Computed values

tetragonal LaPt3Sb (I4mm, tetragonal) was studied in DFT-r2SCAN, where its atomic volume equals 21.0 Å³ per atom.
tetragonal CuGaAlO4 (P4122, tetragonal) was studied in DFT-r2SCAN, where its atomic volume equals 9.8 Å³ per atom.
monoclinic Sc6GaSe3S2 (C2/m, monoclinic) was studied in DFT-r2SCAN, where its atomic volume equals 19.6 Å³ per atom.
rhombohedral Ca3TiNb3N8 (R-3m, rhombohedral) was studied in DFT-r2SCAN, where its atomic volume equals 12.5 Å³ per atom.
Within r2SCAN+rVV10, AlSCl (Pca21) is found to have an atomic volume of 23.7 Å³ per atom.
Zr4Pt (I4/m) was studied in DFT-r2SCAN, where its atomic volume equals 21.1 Å³ per atom.
trigonal KGaThBr6 (P-31c, trigonal) was studied in r2SCAN+rVV10, where its atomic volume equals 37.6 Å³ per atom.
Within r2SCAN+U, orthorhombic MnFe3(PO4)4 (Pmn21, orthorhombic) is found to have an atomic volume of 11.4 Å³ per atom.
Within r2SCAN+rVV10, monoclinic Ag3TaBr2Cl6 (C2/m, monoclinic) is found to have an atomic volume of 25.4 Å³ per atom.
tetragonal Ir2NbGa (I4/mmm, tetragonal) was studied in DFT-r2SCAN, where its atomic volume equals 15.0 Å³ per atom.
Within r2SCAN+rVV10, monoclinic Na2TlGaBr4 (P2/m, monoclinic) is found to have an atomic volume of 29.4 Å³ per atom.
monoclinic SrAs2 (P21/m, monoclinic) was studied in r2SCAN+rVV10, where its atomic volume equals 25.5 Å³ per atom.
Within r2SCAN+rVV10, orthorhombic LiYPaS4 (Imma, orthorhombic) is found to have an atomic volume of 25.4 Å³ per atom.
Within DFT-r2SCAN, Nb4As3 (Cmcm) is found to have an atomic volume of 17.5 Å³ per atom. As measured, it has a volume of 17.33 Å³/atom (diffraction).
monoclinic La4PdAl (P21/m, monoclinic) was studied in DFT-r2SCAN, where its atomic volume equals 29.5 Å³ per atom.
Within DFT-r2SCAN, monoclinic LiTl2US4 (P2/m, monoclinic) is found to have an atomic volume of 24.8 Å³ per atom.
Within DFT-r2SCAN, HfIr3Al2 (P4/mmm) is found to have an atomic volume of 14.7 Å³ per atom.
orthorhombic Cd(NO3)(OH)·H2O (Pbca, orthorhombic) was studied in r2SCAN+rVV10, where its atomic volume equals 10.1 Å³ per atom. When it is measured, the volume is 10.44 Å³/atom (diffraction).
monoclinic CuSb(PO4)2 (P21/m, monoclinic) was studied in DFT-r2SCAN, where its atomic volume equals 12.3 Å³ per atom.
Within r2SCAN+rVV10, monoclinic TaTeS (P21/m, monoclinic) is found to have an atomic volume of 24.5 Å³ per atom.
monoclinic Rb2TiHF7 (P21/m, monoclinic) was studied in DFT-r2SCAN, where its atomic volume equals 16.1 Å³ per atom.
Within DFT-r2SCAN, langasite-type BNGS is found to have an atomic volume of 14.3 Å³ per atom.
trigonal AgHgRhF6 (P-31c, trigonal) was studied in DFT-r2SCAN, where its atomic volume equals 14.7 Å³ per atom.
Within DFT-r2SCAN, rhombohedral Sc4CoNi2 (R-3m, rhombohedral) is found to have an atomic volume of 17.4 Å³ per atom.
Within DFT-r2SCAN, tetragonal Cu3GeSe4 (I-42m, tetragonal) is found to have an atomic volume of 21.1 Å³ per atom.
Na3TeF (Pm-3m) was studied in DFT-r2SCAN, where its atomic volume equals 20.3 Å³ per atom.
Within DFT-r2SCAN, Pd6AuSb (P4/mmm) is found to have an atomic volume of 15.8 Å³ per atom.
Within r2SCAN+rVV10, C19H16N2O (P-1) is found to have an atomic volume of 9.3 Å³ per atom.
Within r2SCAN+U, triclinic CeHfV2O6 (P1, triclinic) is found to have an atomic volume of 12.2 Å³ per atom.
orthorhombic Cr2RhPuO8 (Cmmm, orthorhombic) was studied in r2SCAN+U, where its atomic volume equals 11.0 Å³ per atom.
KNpVCl6 (P-31c) was studied in r2SCAN+U, where its atomic volume equals 30.5 Å³ per atom.
Within DFT-r2SCAN, monoclinic Ca8Pt2Au (Cm, monoclinic) is found to have an atomic volume of 30.6 Å³ per atom.